First-principles data

[vdW-DF-C09] In (No. 139): atomic volume = 26 Å³ per atom [lab value: volume 25.49 Å³/atom (diffraction)]
[SCAN] MgZrN2 (No. 166): atomic volume = 11 Å³ per atom
[PET-OMat-S (machine-learned potential)] KCoO2 (No. 129), (001)-plane biaxial strain: -1% (remark: not the ground state): atomic volume = 15 Å³ per atom [lab value: unstrained KCoO2 (P4/nmm): volume 14.36 Å³/atom (diffraction)]
[DFT (PBEsol)] NaCl-type BaO, (001)-plane biaxial strain: +0.5%: atomic volume = 21 Å³ per atom
[hybrid DFT (HSE06)] LaIrGe (No. 129): atomic volume = 22 Å³ per atom
[MS-B86bl] Hf2NbC3 (No. 164), +1.6% uniaxial strain parallel to [0001]: atomic volume = 12 Å³ per atom
[DFT (PBEsol)] Ba2LaNbO6 (No. 87): atomic volume = 16 Å³ per atom [lab value: Ba2LaNbO6 (C2/m): volume 15.61 Å³/atom (300 K, diffraction)]
[PET-OMat-S (machine-learned potential)] Al6BSb7 (No. 160): atomic volume = 29 Å³ per atom
[DFT (PBEsol)] Li7TaO6 (No. 146), +1.2% uniaxial strain parallel to [0001]: atomic volume = 9 Å³ per atom
[PET-MAD-S 1.6 (machine-learned potential)] Zn2MgAl2 (No. 139): atomic volume = 17 Å³ per atom
[DFT (PBEsol)] Ni5AuSn6 (No. 148), P = 8 GPa: atomic volume = 17 Å³ per atom
[r2SCAN-L] Ni2AuCu (No. 123): atomic volume = 13 Å³ per atom
[DFT-LDA] NaIn3P2Se2 (No. 115): atomic volume = 27 Å³ per atom
[GFN1-xTB (tight binding)] In2Ga2Al3P7 (R3m): atomic volume = 23 Å³ per atom
[r2SCAN-L] Ta3VCr8 (No. 115): atomic volume = 13 Å³ per atom
[DFT (r2SCAN)] TaAu2 (No. 11): atomic volume = 17 Å³ per atom
[hybrid DFT (HSE06)] RuP4 (No. 20): atomic volume = 15 Å³ per atom [lab value: RuP4 (P-1): volume 15.44 Å³/atom (diffraction)]
[DFT-LDA] CsTlCu2Cl4 (No. 23): atomic volume = 27 Å³ per atom
[hybrid DFT (HSE06)] NbPd4 (No. 87): atomic volume = 15 Å³ per atom
[vdW-DF] CaSc2Pt3 (No. 123): atomic volume = 20 Å³ per atom
[MEAM (force field)] Ir, (111)-plane biaxial strain: -0.8%: atomic volume = 14 Å³ per atom [lab value: unstrained Ir (Fm-3m): volume 14.15 Å³/atom (diffraction)]
[BEEF-vdW] KLiMg3O4 (No. 8): atomic volume = 13 Å³ per atom
[hybrid DFT (HSE06)] TiRu5Si4 (No. 123): atomic volume = 13 Å³ per atom
[r2SCAN+SOC] HfZrVN3 (No. 187): atomic volume = 11 Å³ per atom
[DFT-LDA] Ge5Si2C (No. 35): atomic volume = 18 Å³ per atom
[DFT-LDA] SrCu2Se2 (No. 164): atomic volume = 20 Å³ per atom
[MACE-MPA-0 (machine-learned potential)] TaO (No. 166), P = 8 GPa: atomic volume = 11 Å³ per atom [lab value: TaO (Fm-3m) at ambient pressure: volume 10.50 Å³/atom (diffraction)]
[DFT (PBEsol)] Hf2PdSi2 (Immm), at 3 GPa: atomic volume = 16 Å³ per atom
[PET-OMAD-S (machine-learned potential)] half-Heusler TiNiSn: atomic volume = 17 Å³ per atom [lab value: volume 17.47 Å³/atom (diffraction)]
[AM05] ScPd5As (No. 123): atomic volume = 16 Å³ per atom
[HSEsol+SOC] ordered Sn0.25Ge0.125Si0.625 (No. 35): atomic volume = 23 Å³ per atom
[DFT (PBEsol)] Ag2ZnGa (No. 65): atomic volume = 16 Å³ per atom